{"compound": "PbTe2", "space_group": "I4/mcm, No. 140", "system": "under +4.5% shear between [110] and [001]", "method": "DFT (r2SCAN)", "mean distance to the nearest neighbour [Å]": 2.961, "shortest distance from Pb to its first shell of neighbours [Å]": 3.328, "longest distance from Pb to its first shell of neighbours [Å]": 3.484}
{"compound": "γ-gallium(II) selenide", "system": "[11-20] axis strained uniaxially by +1.6%", "method": "BEEF-vdW", "energy relative to the unstrained cell [meV/atom]": 1.495, "uniaxial stress, positive in tension [GPa]": 1.135}
{"compound": "Mo2NiAl3", "space_group": "R-3m, No. 166", "method": "hybrid DFT (HSE06)", "remark": "without LO-TO splitting", "top optical phonon [cm⁻¹]": 590}
{"compound": "LaCo2Ge2", "space_group": "I4/mmm", "method": "DFT-PBEsol", "resistivity times mean free path, ρλ (along c) [10⁻¹⁶ Ω m²]": 8.743}
{"compound": "KLaTi2O6", "space_group": "C2/m", "system": "-1% uniaxial strain along [010]", "method": "DFT-PBEsol", "remark": "without LO-TO splitting", "top optical phonon [cm⁻¹]": 822}
{"compound": "scandium orthophosphate", "space_group": "P2/c, No. 13", "method": "DFT-PBEsol", "hole mass (harmonic mean over directions) [m_e]": 1.873, "shear modulus (Hill average) [GPa]": 83.85, "Young's modulus (Hill average) [GPa]": 221.3, "Poisson's ratio (Hill average)": 0.320, "longitudinal speed of sound in a polycrystal [km/s]": 8.699}
{"compound": "Mg5ZnTe6", "space_group": "P-31m, No. 162", "system": "[0001] axis strained uniaxially by +2%", "method": "PET-MAD-S 1.6 (machine-learned potential)", "remark": "without LO-TO splitting", "top optical phonon [cm⁻¹]": 278}
{"compound": "Al2PBi", "space_group": "Pmc2_1, No. 26", "method": "CAM-B3LYP", "theoretical band gap [eV]": 3.5}
{"compound": "CABB double perovskite", "system": "under an applied pressure of 4 GPa", "method": "TM", "theoretical band gap [eV]": 1.2, "experiment": "Cs2AgBiBr6 (double perovskite, Fm-3m) at ambient pressure: band gap = 2.1 eV (indirect, approximate)"}
{"compound": "GaAlNP", "space_group": "P3m1, No. 156", "system": "[11-20] axis strained uniaxially by -0.75%", "method": "DFT (r2SCAN)", "volume [Å³ per atom]": 15}
{"compound": "Ni5Ag", "space_group": "P4/mmm", "method": "PET-OMat-S (machine-learned potential)", "bulk modulus [GPa]": 173}
{"compound": "Al3PAsSb", "space_group": "C222", "method": "r²SCAN+rVV10", "hole mass (harmonic mean over directions) [m_e]": 0.269}
{"compound": "Sr2Y2O5", "space_group": "C2/m, No. 12", "method": "DFT-PBEsol", "theoretical smallest direct gap [eV]": 3.361}
{"compound": "Ga4Al3Sb7", "space_group": "R3m, No. 160", "method": "DFT (r2SCAN)", "mean electron mass [electron masses]": 0.06}
{"compound": "Cu3CeBi2", "space_group": "P-3m1, No. 164", "method": "HISS", "volume [Å³ per atom]": 22}
{"compound": "Si4GeC3", "space_group": "Cm, No. 8", "method": "DFT (r2SCAN)", "volume [Å³ per atom]": 13}
{"compound": "Mg3ZnSTe3", "space_group": "Pmm2", "method": "SCAN", "mean electron mass [electron masses]": 0.21}
{"compound": "FePt2Ni2", "space_group": "C2/m, No. 12", "method": "HISS", "volume [Å³ per atom]": 13}
{"compound": "cubic double perovskite Ba2LuBiO6", "method": "DFT (r2SCAN)", "theoretical band gap [eV]": 2.3}
{"compound": "Cs4KCuO2Te", "space_group": "P4/mmm, No. 123", "method": "DFT (r2SCAN)", "remark": "doubtful", "hole mass (harmonic mean over directions) [m_e]": 2.378}
{"compound": "Ba2STe", "space_group": "R3m, No. 160", "method": "DFT-PBEsol", "volume [Å³ per atom]": 49}
{"compound": "CdZn4Te5", "space_group": "P3m1", "system": "-2% biaxial strain in the (0001) plane", "method": "PET-OMat-S (machine-learned potential)", "volume [Å³ per atom]": 30}
{"compound": "indium(II) sulfide", "space_group": "R-3m, No. 166", "method": "HSE06+D3(BJ)", "theoretical smallest direct gap [eV]": 1.644, "experiment": "InS (orthorhombic, Pnnm): smallest direct gap = 2.58 eV (single crystal, 10 K, optical absorption)"}
{"compound": "NaLi3Be2S4", "space_group": "Cm, No. 8", "method": "DFT-PBEsol", "static permittivity": 17}
{"compound": "Mg2Co3Ga", "space_group": "R-3m, No. 166", "method": "hybrid DFT (HSE06)", "remark": "doubtful", "energy of formation [eV per atom]": -0.3}
{"compound": "Mg4InNbO8", "space_group": "F-43m", "method": "DFT-PBEsol", "lowest optical phonon at the zone centre (negative if imaginary) [cm⁻¹]": 129.5, "mean electronic relative permittivity": 3.722, "mean lattice thermal conductivity at 300 K [W/(m K)]": 9.852, "mean lattice thermal conductivity at 300 K with a single isotope of each element [W/(m K)]": 9.879, "long-wavelength refractive index (mean over directions)": 1.929, "birefringence (extraordinary less ordinary index)": 0.000}
{"compound": "Cs3Sc2AlSb3H3", "space_group": "R3", "method": "r²SCAN+SOC", "mean electron mass [electron masses]": 1.19}
{"compound": "Lu2BiAsO8", "space_group": "C2, No. 5", "system": "ε_biax = +2.4% in the (001) plane", "method": "DFT-PBEsol", "remark": "doubtful: the cells may differ in a second way, such as a distortion that only some of them made, so their differences needn't come from the stated change", "volume [Å³ per atom]": 12}
{"compound": "Ti4In3", "space_group": "P6/mmm", "method": "AM05+SOC", "density of states within about 0.2 eV of the Fermi level [states/eV per atom]": 0.565}
{"compound": "K2CrH5", "space_group": "P4/mmm", "method": "HISS", "remark": "not the ground state", "net moment [μB per atom]": 0.4}
{"compound": "Mg3Hg2SSe4", "space_group": "R3m, No. 160", "method": "DFT-PBEsol", "remark": "without LO-TO splitting", "top optical phonon [cm⁻¹]": 350}
{"compound": "Mg3ZnSn2O8", "space_group": "P-3m1, No. 164", "method": "r²SCAN+rVV10", "energy of formation [eV per atom]": -2.1}